orthorhombic Hf$_{7}$B$_{4}$C$_{4}$ (space group #71) by DFT-r2SCAN => ρ 12.19 g/cm^3, energy above the lowest-energy combination of other phases 44 meV atom⁻¹, cohesive energy of the solid 7.68 eV atom⁻¹, total DOS at the Fermi energy 0.15 per eV per atom
monoclinic Be$_{2}$Si$_{2}$As$_{3}$P (space group #5) by DFT-r2SCAN => mean atomic volume 18.4 A^3/atom
La3FeO6 (space group Cmc21) by DFT-r2SCAN => maximum longitudinal piezoelectric coefficient d$_{33}$ 1.5 pC/N, e$_{33}$,max 0.12 C m⁻², maximum effective transverse piezoelectric coefficient e$_{31}$,f 0.33 C m⁻², hydrostatic piezoelectric charge coefficient 1.73 pC/N, lowest eigenvalue of the piezoelectric strain tensor d$_{3jk}$ (field along polar axis 3) -0.8 pC/N, max. piezoelectric shear coefficient d$_{shear}$ 3.8 pC/N
monoclinic Ge(SeO$_{4}$)$_{2}$ (space group #15) by r2SCAN+rVV10 => calculated bandgap energy 3.43 eV
trigonal GeAs$_{4}$Se$_{7}$ (space group #164) by HSE06 with spin-orbit coupling where it matters, at 300 K => HSE06 electron DOS mass 0.21 m_e
monoclinic LiGe$_{3}$SbTe$_{5}$ (space group #8), temperature: 300 by Boltzmann equation in r2SCAN => average lattice thermal conductivity at 300 K from the Boltzmann transport equation with r2SCAN 0.74 W/mK, lattice thermal conductivity along the least conductive direction at 300 K (r2SCAN) 0.424 W/mK, anisotropy factor κ$_{lat}$(max)/κ$_{lat}$(min) at T = 300 K from the BTE with the r2SCAN meta-GGA 2.38, ⟨Γ/ω⟩ (phonon BTE, r2SCAN, 300 K) 7.24 %, Wigner coherence term as a fraction of the total lattice thermal conductivity at 300 K (r2SCAN, Boltzmann transport) 29.71 %
orthorhombic Tb$_{2}$TeS$_{2}$ (space group #62) by DFT-HSE06 (remark: 4f moments left out) => magnetization M 0.00 μB per atom
orthorhombic MnIrO$_{4}$ (space group #65) by DFT-r2SCAN => ρ 8.56 g/cm^3, energy above the lowest-energy combination of other phases 35 meV atom⁻¹, cohesive energy of the solid 5.06 eV atom⁻¹, total DOS at the Fermi energy 0.26 per eV per atom
rhombohedral HoAu$_{3}$Ga$_{7}$ (space group #167) by r2SCAN+rVV10 (remark: 4f moments left out) => magnetization M 0.00 μB per atom
tetragonal Sr$_{2}$CrO$_{3}$Cl (space group #129) by DFT-HSE06 (remark: with a line 91% as strong at 513 cm⁻¹) => frequency of the most intense IR-active phonon with the HSE06 hybrid functional 378 cm-1
orthorhombic Mg$_{2}$MnGa$_{3}$ (space group #63) by DFT-r2SCAN => magnetization M 0.00 μB per atom
tetragonal Sc$_{4}$Mg$_{3}$Al (space group #123) by DFT-r2SCAN (remark: the magnetic order is undecided) => max. atomic moment 0.20 μ_B, magnetization 0.05 T, modulus of the electron spin polarization P(E$_{F}$) 16 %, energy of the lowest non-ferromagnetic order relative to the ferromagnetic state 0.0 meV per magnetic atom
hexagonal LiBeSb (space group #186) by DFT-HSE06 => mean atomic volume 16.7 A^3/atom; vs experiment: volume 16.78 Å³/atom (diffraction)
tetragonal Cu$_{2}$GaAlTe$_{4}$ (space group #82) by DFT-HSE06 => mean atomic volume 27.7 A^3/atom
Sb4Te3Se3 (space group P21/m) by PBEsol, with the gap widened to HSE06's => optical dielectric constant ε$_{∞}$ with the gap opened to match HSE06 21.9, static dielectric constant ε$_{0}$ with a scissor correction to the HSE06 gap 103.0
tetragonal AgCu$_{2}$TaS$_{4}$ (space group #111) by DFT-r2SCAN => B$_{0}$ 35 GPa